DFT results

HSE06 predicts that Ag2CdGeSe3Te [Cm, #8] has a computed band gap of 0.71 eV.

GW (G0W0 from PBEsol) predicts that AlTe [R-3m] has a computed band gap of 1.66 eV.

LDA gives ordered ZnS0.5Te0.5 [P-4m2, #115] (-1.6% [001] uniaxial strain) a computed band gap of 0.92 eV. In experiments on unstrained ZnS0.5Te0.5 (alloy), the band gap is 2.36 eV.

r²SCAN gives BaSrCa2Ge2 [Pmn21] a computed band gap of 0.59 eV.

r²SCAN gives Na2HgSiS4 [I-42m] (on the lattice of Ag2HgSiS4) a computed band gap of 1.73 eV.

GLLB-SC gives gamma′-gallium(II) selenide [R-3m, #166] (at 1 gigapascals) a computed band gap of 1.55 eV. Measurements on GaSe (layered) at ambient pressure find a band gap of 2.05 eV.

LDA predicts that ilmenite-type ZnGeO3 [R-3] has a computed band gap of 2.49 eV.

r2SCAN50 predicts that SrTa2S5O [Cm] (-1% uniaxial strain along [001]) has a computed band gap of 4.49 eV.

GW (G0W0 from r2SCAN) gives ordered Zn0.4Hg0.6Te [I-4m2, #119] a computed band gap of 0.70 eV.

HSE06 predicts that GaAl3N3As [Amm2] has a computed band gap of 0.00 eV.

HSEsol+SOC gives IrPtSn4 [P4/mmm, #123] a computed band gap of 0.00 eV.

DD-r2SCANH predicts that zinc carbodiimide (ZnCN2) [R-3m, #166] has a computed band gap of 4.11 eV. In experiments on ZnCN2 (I-42d), the band gap is 4.32 eV (indirect gap).